Hg4CdSeTe4 (R3m), +1.2% shear strain between [11-20] and [0001] | DFT (PBEsol) (remark: without LO-TO splitting) | highest Γ-point phonon frequency 160 1/cm
La2MgSiO6 (I4/m, #87), under biaxial strain of -1.2% in the (001) plane | r2SCAN meta-GGA | calculated band gap 3.78 eV
AuCd (Pnma) | r2SCAN meta-GGA | ΔEf -0.20 eV per atom [measured: AuCd (phase not stated): formation enthalpy = -9.28 kcal/mol, or -0.201 eV/atom (298.15 K)]
Sn2GaMgBa (I-4m2, #119) | SCAN+rVV10 | calculated band gap 0.00 eV
YAlO3 (R32) | DFT (PBEsol) | elastic modulus C33 229.4 GPa | elastic modulus C44 75.29 GPa | νH 0.313 | polycrystalline longitudinal elastic wave velocity vl 7.708 km/s | aggregate shear-wave velocity VS 4.024 km/s | Debye characteristic temperature from elastic data 597.0 K [measured: YAlO3 (Pnma): longitudinal speed of sound = 8.13 km/s (at room temperature, from the elastic moduli and density); YAlO3 (perovskite structure, Pnma): transverse speed of sound = 4.57 km/s (polycrystal)]
Cs3H2F (Immm, #71), under 1.5 GPa pressure | MACE-MPA-0 (machine-learned potential) (remark: without LO-TO splitting) | highest Γ-point phonon frequency 628 1/cm
Ba2AuN (R-3m) | LAK (remark: doubtful: it includes the strain energy of another functional's geometry) | ΔEf -0.78 eV per atom
ZnBe3Se4 (P-43m, #215), under 5 GPa pressure | r2SCAN meta-GGA | calculated lowest direct bandgap 3.050 eV
NiCoTa (Imma, #74) | r2SCAN meta-GGA | ΔEf -0.15 eV per atom
cubic Laves phase Cr2Ti, strained +3.38% in shear between [001] and [110] | r2SCAN meta-GGA | mean nearest-neighbor separation 2.524 Å | shortest bond length from Cr to its first coordination sphere 2.384 Å | largest Cr–ligand distance in the first coordination shell 2.441 Å
Zn3MgO2S2 (Pmm2, #25) | SevenNet-0 (machine-learned potential) | cell volume per atom 14.0 A^3/atom
Al2Co3Nb (P4/mmm, #123), under 20 GPa pressure | SevenNet-0 (machine-learned potential) | cell volume per atom 11.6 A^3/atom
Al2ZnAuY (I4mm, #107) | HSE12s | minimum optical phonon frequency ω_min at the Γ point (imaginary modes negative) 87.19 1/cm
Ca5SrS2Se4 (C2/m, #12) | revTPSS (remark: doubtful) | effective mass of electrons 0.39 m_e
SnLiN (P6_3mc, #186), lattice fixed to that of LiGeN | mBEEF | calculated lowest direct bandgap 1.199 eV
ZnSiN2 (I-42d), +2% biaxial strain in the (110) plane, other dimensions held | r2SCAN meta-GGA | low-frequency dielectric constant 9.9
Ag2SrSiSTe3 (Cm, #8) | r2SCAN+rVV10 (remark: doubtful: it relaxed to a cell whose proportions differ from the given one's by over 8%) | calculated lowest direct bandgap 0.915 eV
HfScO (P4/nmm, #129) | SevenNet-0 (machine-learned potential) | cell volume per atom 15.3 A^3/atom
TiPbSc2O6 (R3, #146) | r2SCAN meta-GGA | cell volume per atom 12.4 A^3/atom
RhV (Cmmm, #65), uniaxially strained by -0.8% along [001] | SevenNet-l3i5 (machine-learned potential) | minimum optical phonon frequency ω_min at the Γ point (imaginary modes negative) 75.75 1/cm
SnSiO4 (C222_1, #20) | SevenNet-0+D3(BJ) (machine-learned potential) | arithmetic mean of the Voigt and Reuss shear moduli 15.74 GPa | Hill Young's modulus EH 34.08 GPa | νH 0.083 | polycrystalline longitudinal elastic wave velocity vl 3.042 km/s | aggregate shear-wave velocity VS 2.052 km/s | Debye characteristic temperature from elastic data 266.8 K
TlNa2SbSe4 (I-42m, #121) | HSE06 hybrid DFT | ΔEf -0.67 eV per atom
SnMg2SiN4 (I-42m, #121) | r2SCAN+D3(BJ) | direction-averaged hole mass mh (harmonic mean) 1.382 m_e
In3CuSb2Te2 (P-4m2, #115) | HSE06 hybrid DFT | cell volume per atom 32.9 A^3/atom
Nb3TiB4 (Pmm2, #25) | r2SCAN+SOC | average DOS within approximately ±0.2 eV of the Fermi level 0.263 states/eV per atom
Bi2InAu3 (I4/mmm, #139) | optB88-vdW | ΔEf -0.03 eV per atom
NbTi3CN3 (P4/mmm, #123) | GFN1-xTB (tight binding) (remark: without LO-TO splitting) | highest Γ-point phonon frequency 699 1/cm
PtPd5Fe2 (I4/mmm, #139) | DFT (PBEsol) | magnetization M 1.07 μB/atom
SnCo8 (I4/mmm, #139) | PET-OMat-S (machine-learned potential) | ΔEf 0.04 eV per atom
Al5Re (Amm2, #38) | r2SCAN meta-GGA | cell volume per atom 14.8 A^3/atom
bismuth thiobromide (P2_1/m, #11), under biaxial strain of -0.8% in the (100) plane | evGW@r2SCAN | calculated band gap 2.64 eV [measured: unstrained BiSBr (Pnma): band gap = 1.95 eV (experimental value quoted from Springer Materials)]
ZnIn3 (Pm-3m, #221) | PET-OMAD-S (machine-learned potential) | polycrystalline longitudinal elastic wave velocity vl 2.685 km/s | aggregate shear-wave velocity VS 1.048 km/s | Debye characteristic temperature from elastic data 124.4 K